Calculated properties

Compound, Space group, Case, Method, Remark, Result, experiment
InCu₂, "P6/mmm, hexagonal", -, r²SCAN, -, density of states N(E) averaged over approximately EF ± 0.2 eV 0.209 states/eV per atom; mean Fermi speed 11.75 10⁵ m/s, -
Cd₅Ga₃, "Pmmm, orthorhombic", +2% biaxial strain in the (010) plane, vdW-DF-C09, doubtful, density of states N(E) averaged over approximately EF ± 0.2 eV 0.335 states/eV per atom, -
Si₅C₄Ge, "Cm, monoclinic", +0.5% uniaxial strain along [100], PBEsol, -, density of states N(E) averaged over approximately EF ± 0.2 eV 0.108 states/eV per atom; E(ε) − E(0) 0.238 meV atom⁻¹; uniaxial tensile stress (negative in compression) 1.691 GPa, -
V₆FeAu, "Pm-3, cubic", -, PBE, -, density of states N(E) averaged over approximately EF ± 0.2 eV 1.056 states/eV per atom, -
lead ferrotantalate (Pb₂FeTaO₆), "Pmm2, orthorhombic", +1% biaxial strain in the (010) plane, PBE, not the ground state, "density of states N(E) averaged over approximately EF ± 0.2 eV 0.195 states/eV per atom; DOS spin polarization near EF -51.46 %; highest spin moment of any atom 3.714 μ_B; E(ε) − E(0) 0.957 meV atom⁻¹; average in-plane normal stress (+ tensile, − compressive) 1.653 GPa", "unstrained Pb2FeTaO6 (alloy, R3m): ordered moment = 3.08 μB (for Fe, 10 K, neutron powder diffraction)"
Fe₇Co, "P2/m, monoclinic", +1.6% biaxial strain in the (100) plane, PBE, -, "density of states N(E) averaged over approximately EF ± 0.2 eV 0.746 states/eV per atom; DOS spin polarization near EF 22.42 %; highest spin moment of any atom 2.488 μ_B; average in-plane normal stress (+ tensile, − compressive) 5.369 GPa", -
ScS, Fm-3m, on the lattice of SmS, revPBE, -, density of states N(E) averaged over approximately EF ± 0.2 eV 0.827 states/eV per atom; mean Fermi speed 5.033 10⁵ m/s, -
2H-niobium(IV) sulfide, -, at 4 GPa, PBE+D3(BJ), -, density of states N(E) averaged over approximately EF ± 0.2 eV 0.842 states/eV per atom, -
tantalum(IV) carbide (TaC), "P-6m2, hexagonal", on the lattice of TaN, PBE, -, density of states N(E) averaged over approximately EF ± 0.2 eV 0.717 states/eV per atom; mean Fermi speed 4.163 10⁵ m/s, -
GaNbSe2Te2, P-6m2, -, r2SCAN+D3(BJ), -, density of states N(E) averaged over approximately EF ± 0.2 eV 1.096 states/eV per atom, -
KNi₂PBr, "I4mm, tetragonal", at 2 GPa, LAK, -, density of states N(E) averaged over approximately EF ± 0.2 eV 0.591 states/eV per atom, -
PtGe2, Pnnm, +0.5% biaxial strain in the (100) plane, PBE, -, "density of states N(E) averaged over approximately EF ± 0.2 eV 0.372 states/eV per atom; E(ε) − E(0) 0.419 meV atom⁻¹; average in-plane normal stress (+ tensile, − compressive) 0.677 GPa", -
CsSrWNbO6, F-43m, -, PBEsol, -, density of states N(E) averaged over approximately EF ± 0.2 eV 0.243 states/eV per atom, -
beta-chromium heminitride, -, -, PBEsol, -, density of states N(E) averaged over approximately EF ± 0.2 eV 1.013 states/eV per atom, -
CuGeO₂, "Cmc2₁, orthorhombic", -, PBE, -, density of states N(E) averaged over approximately EF ± 0.2 eV 0.318 states/eV per atom, -
zirconium(IV) telluride (ZrTe₂), -, isolated sheet, AM05, -, density of states N(E) averaged over approximately EF ± 0.2 eV 0.331 states/eV per atom, -
TiSSe, P63mc, on the lattice of MoSSe, r²SCAN, -, density of states N(E) averaged over approximately EF ± 0.2 eV 0.202 states/eV per atom, -
Sc₃RuC₄, "Immm, orthorhombic", -2% biaxial strain in the (001) plane, PBEsol, -, "density of states N(E) averaged over approximately EF ± 0.2 eV 0.340 states/eV per atom; E(ε) − E(0) 12.39 meV atom⁻¹; average in-plane normal stress (+ tensile, − compressive) -9.161 GPa", -
HfCo2PdSi4, Pm, -, PBE, -, density of states N(E) averaged over approximately EF ± 0.2 eV 0.452 states/eV per atom, -
MnBiTe₃, "C2/m, monoclinic", -, rev-vdW-DF2, doubtful, density of states N(E) averaged over approximately EF ± 0.2 eV 0.268 states/eV per atom, -
ReSSe, -, sheet, revPBE, -, density of states N(E) averaged over approximately EF ± 0.2 eV 0.913 states/eV per atom, -
VMo₃SeTe₇, -, isolated sheet, PBEsol, -, density of states N(E) averaged over approximately EF ± 0.2 eV 0.360 states/eV per atom, -
Fe₃CoS₂Se₂, "Pm, monoclinic", "-3% uniaxial strain along [100], other dimensions held", LDA, -, density of states N(E) averaged over approximately EF ± 0.2 eV 0.756 states/eV per atom, -
LiMg7, P-6m2, -, PBE, -, density of states N(E) averaged over approximately EF ± 0.2 eV 0.367 states/eV per atom, -
RuMnCoSi, F-43m, -, PBE, -, density of states N(E) averaged over approximately EF ± 0.2 eV 0.539 states/eV per atom; mean Fermi speed 1.711 10⁵ m/s; DOS spin polarization near EF 95.04 %; highest spin moment of any atom 2.896 μ_B, -
Ag₂PbSiO₄, "Pmmm, orthorhombic", -, r²SCAN, -, density of states N(E) averaged over approximately EF ± 0.2 eV 0.191 states/eV per atom, -
ZrWGe₂Si₂, "C2, monoclinic", -, PBE, -, density of states N(E) averaged over approximately EF ± 0.2 eV 0.291 states/eV per atom, -
hcp Ni, P63/mmc, at 4.5 GPa, WC, -, density of states N(E) averaged over approximately EF ± 0.2 eV 1.954 states/eV per atom; DOS spin polarization near EF -82.76 %; highest spin moment of any atom 0.680 μ_B, "Ni (fcc, Fm-3m) at ambient pressure: ordered moment = 0.6 μB (for Ni, 0 K, neutron diffraction)"
RbLiAu₂, "P4/mmm, tetragonal", at 4 GPa, PBE+D3(BJ), -, density of states N(E) averaged over approximately EF ± 0.2 eV 0.223 states/eV per atom, -
Ti₂CTe₂, "I4/mmm, tetragonal", -, r2SCAN+rVV10, -, density of states N(E) averaged over approximately EF ± 0.2 eV 0.727 states/eV per atom, -
Li₂CuGe, "F-43m, cubic", -, PBE, -, density of states N(E) averaged over approximately EF ± 0.2 eV 0.266 states/eV per atom; mean Fermi speed 9.185 10⁵ m/s; direction-averaged ωp 6.738 eV; directionally averaged resistivity–mean free path product 10.24 10⁻¹⁶ Ω m², -
HfMoNi, "Imma, orthorhombic", -1.5% biaxial strain in the (001) plane, PBE, -, density of states N(E) averaged over approximately EF ± 0.2 eV 1.000 states/eV per atom, -